crystal & symmetry & system & functional & remark & result & experimental value \\
\hline
trigonal NiPtO₄ & P3̄m1, No. 164 & -3% uniaxial strain along [0001], other dimensions held & rVV10 & doubtful: the gap is so narrow that the bands may be inverted & reciprocal of the direction-averaged inverse hole effective mass 2.118 m0 & - \\
monoclinic BeCd₃Zn₆S₁₀ & Pm, No. 6 & - & DFT-PBEsol & - & reciprocal of the direction-averaged inverse hole effective mass 0.549 m0 & - \\
rhombohedral Ge₃H₁₂AlN & R3m, No. 160 & - & mTASK & - & reciprocal of the direction-averaged inverse hole effective mass 2.393 m0 & - \\
hexagonal La₂Te₂HF & P6̄m2, No. 187 & - & rSCAN & - & reciprocal of the direction-averaged inverse hole effective mass 0.639 m0 & - \\
2H-WS2 & P63/mmc & +2.4% shear strain between [11-20] and [1-100] & rVV10 & - & reciprocal of the direction-averaged inverse hole effective mass 0.677 m0; E_strain 2.899 meV atom⁻¹; shearing stress (τ) 2.079 GPa & WS2 (single layer, P63/mmc): hole mass = 0.4 m_e (monolayer, film, 110 K, ARPES) \\
monoclinic Mg₂HfZrN₄ & P2/m, No. 10 & +2% biaxial strain in the (001) plane & MGGAC & - & reciprocal of the direction-averaged inverse hole effective mass 0.503 m0 & - \\
monoclinic O₂BrF & Cc, No. 9 & - & HSE06+D3 & doubtful: two programs disagree under rev-vdW-DF2 & reciprocal of the direction-averaged inverse hole effective mass 1.854 m0 & - \\
triclinic C₂₀H₁₇ClN₂O₄ & P1, No. 1 & - & HSE06+D3(BJ) & doubtful & reciprocal of the direction-averaged inverse hole effective mass 6.431 m0 & - \\